formula, symmetry, theory, remark, result, expt.
monoclinic MgSiO3, C2/m, rigid-ion Morse (force field), -, polycrystalline shear modulus in the Voigt-Reuss-Hill approximation 81.19 GPa; Young's modulus (Voigt–Reuss–Hill average) 205.2 GPa; Voigt-Reuss-Hill Poisson ratio ν_VRH 0.264; polycrystalline longitudinal sound velocity 8.778 km/s; aggregate shear-wave velocity VS 4.972 km/s; Debye temperature from elastic constants 760.2 K, "MgSiO3 (Pnma): transverse speed of sound 6.49 km/s (polycrystal, Brillouin scattering); MgSiO3 (enstatite, orthorhombic pyroxene): shear modulus 75.7 GPa (298 K, isotropic average); MgSiO3 (orthorhombic): Poisson's ratio 0.216 (single crystal, 298 K, Hill average from single-crystal elastic constants, Brillouin scattering); MgSiO3 (perovskite, Pnma): longitudinal speed of sound 10.94 km/s (298 K, isotropic average); MgSiO3 (phase not stated): Young's modulus 90 GPa (ceramic), Debye temperature 710 K"
hexagonal ordered ZnTe0.25S0.75, P6_3mc, PET-OMat-S (machine-learned potential), -, polycrystalline shear modulus in the Voigt-Reuss-Hill approximation 27.87 GPa; Young's modulus (Voigt–Reuss–Hill average) 72.18 GPa; second-order elastic constant C11 96.73 GPa; second-order elastic constant C12 42.70 GPa; second-order elastic constant C13 32.50 GPa; second-order elastic constant C33 119.3 GPa, -
trigonal BaIrSnO6, P312, MACE-MPA-0 (machine-learned potential), not the ground state, polycrystalline shear modulus in the Voigt-Reuss-Hill approximation 26.69 GPa; Young's modulus (Voigt–Reuss–Hill average) 71.71 GPa; second-order elastic constant C11 146.9 GPa; second-order elastic constant C12 88.64 GPa; second-order elastic constant C13 44.20 GPa; second-order elastic constant C33 86.72 GPa, -
orthorhombic BeCd3Se2Te2, Cmm2, PET-OMat-S (machine-learned potential), -, polycrystalline shear modulus in the Voigt-Reuss-Hill approximation 16.89 GPa; Young's modulus (Voigt–Reuss–Hill average) 44.87 GPa; Voigt-Reuss-Hill Poisson ratio ν_VRH 0.329; polycrystalline longitudinal sound velocity 3.503 km/s; aggregate shear-wave velocity VS 1.770 km/s; Debye temperature from elastic constants 191.8 K, -
Ag4AuSn, C2, MACE-MPA-0 (machine-learned potential), -, polycrystalline shear modulus in the Voigt-Reuss-Hill approximation 19.13 GPa; Young's modulus (Voigt–Reuss–Hill average) 52.75 GPa; maximum phonon frequency at Γ (simulation cell) 133.3 cm-1; ΔE_mix vs. R32 Au5Sn and R32 Ag5Sn -25.92 meV per atom; Voigt-Reuss-Hill Poisson ratio ν_VRH 0.378; polycrystalline longitudinal sound velocity 2.992 km/s, -
rhombohedral Nb2CSb, R-3m, PET-OMat-S (machine-learned potential), -, polycrystalline shear modulus in the Voigt-Reuss-Hill approximation 51.94 GPa; Young's modulus (Voigt–Reuss–Hill average) 140.3 GPa; second-order elastic constant C11 236.7 GPa; second-order elastic constant C12 102.1 GPa; second-order elastic constant C13 123.6 GPa; second-order elastic constant C33 241.4 GPa, -
trigonal LaY2NO2, P-3m1, MACE-MPA-0 (machine-learned potential), -, polycrystalline shear modulus in the Voigt-Reuss-Hill approximation 79.35 GPa; Young's modulus (Voigt–Reuss–Hill average) 199.5 GPa; second-order elastic constant C11 263.4 GPa; second-order elastic constant C12 93.02 GPa; second-order elastic constant C13 84.66 GPa; second-order elastic constant C33 194.2 GPa, -
hexagonal Zr3CuPtNiAl3, P-6, EAM (force field), -, polycrystalline shear modulus in the Voigt-Reuss-Hill approximation 19.67 GPa; Young's modulus (Voigt–Reuss–Hill average) 55.75 GPa; second-order elastic constant C11 128.0 GPa; second-order elastic constant C12 94.19 GPa; second-order elastic constant C13 119.2 GPa; second-order elastic constant C33 142.2 GPa, -
orthorhombic W10CuAg, Immm, EAM (force field), -, polycrystalline shear modulus in the Voigt-Reuss-Hill approximation 127.5 GPa; Young's modulus (Voigt–Reuss–Hill average) 326.4 GPa; maximum phonon frequency at Γ (simulation cell) 233.5 cm-1; ΔE_mix vs. Cmmm W5Ag and Cmmm W5Cu 4.433 meV per atom; Voigt-Reuss-Hill Poisson ratio ν_VRH 0.280; polycrystalline longitudinal sound velocity 4.897 km/s, -
orthorhombic Cd3ZnTeS3, Pmm2, Stillinger-Weber (force field), -, polycrystalline shear modulus in the Voigt-Reuss-Hill approximation 35.47 GPa; Young's modulus (Voigt–Reuss–Hill average) 89.50 GPa; maximum phonon frequency at Γ (simulation cell) 413.3 cm-1; ΔE_mix vs. Pmm2 Cd3ZnS4 and Pmm2 Cd3ZnTe4 17.55 meV per atom; Voigt-Reuss-Hill Poisson ratio ν_VRH 0.262; polycrystalline longitudinal sound velocity 4.657 km/s, -
rhombohedral La2PtAu, R3m, PET-MAD-S 1.6 (machine-learned potential), -, polycrystalline shear modulus in the Voigt-Reuss-Hill approximation 15.28 GPa; Young's modulus (Voigt–Reuss–Hill average) 42.21 GPa; second-order elastic constant C11 74.27 GPa; second-order elastic constant C12 53.43 GPa; second-order elastic constant C13 48.33 GPa; second-order elastic constant C33 83.76 GPa, -
monoclinic Mg2ZrO4, C2/m, PET-OMAD-S (machine-learned potential), -, polycrystalline shear modulus in the Voigt-Reuss-Hill approximation 56.48 GPa; Young's modulus (Voigt–Reuss–Hill average) 148.4 GPa; Voigt-Reuss-Hill Poisson ratio ν_VRH 0.314; polycrystalline longitudinal sound velocity 7.442 km/s; aggregate shear-wave velocity VS 3.877 km/s; Debye temperature from elastic constants 551.2 K, -
trigonal MoSiN2, P3m1, PET-MAD-S 1.6 (machine-learned potential), -, polycrystalline shear modulus in the Voigt-Reuss-Hill approximation 194.9 GPa; Young's modulus (Voigt–Reuss–Hill average) 487.7 GPa; second-order elastic constant C11 634.8 GPa; second-order elastic constant C12 234.7 GPa; second-order elastic constant C13 141.8 GPa; second-order elastic constant C33 634.8 GPa, -
hexagonal CsLiS, P-6m2, MACE-MPA-0 (machine-learned potential), -, polycrystalline shear modulus in the Voigt-Reuss-Hill approximation 15.68 GPa; Young's modulus (Voigt–Reuss–Hill average) 38.85 GPa; second-order elastic constant C11 54.48 GPa; second-order elastic constant C12 17.88 GPa; second-order elastic constant C13 9.20 GPa; second-order elastic constant C33 44.15 GPa, -
tetragonal In2AlP2As, I-4m2, PET-OMat-S (machine-learned potential), -, polycrystalline shear modulus in the Voigt-Reuss-Hill approximation 32.77 GPa; Young's modulus (Voigt–Reuss–Hill average) 83.58 GPa; second-order elastic constant C11 113.3 GPa; second-order elastic constant C12 26.86 GPa; second-order elastic constant C13 47.34 GPa; second-order elastic constant C33 88.49 GPa, -
Sc2TiZnN, P4/mmm, PET-OMat-S (machine-learned potential), -, polycrystalline shear modulus in the Voigt-Reuss-Hill approximation 84.07 GPa; Young's modulus (Voigt–Reuss–Hill average) 203.8 GPa; second-order elastic constant C11 237.9 GPa; second-order elastic constant C12 42.89 GPa; second-order elastic constant C13 61.53 GPa; second-order elastic constant C33 255.6 GPa, -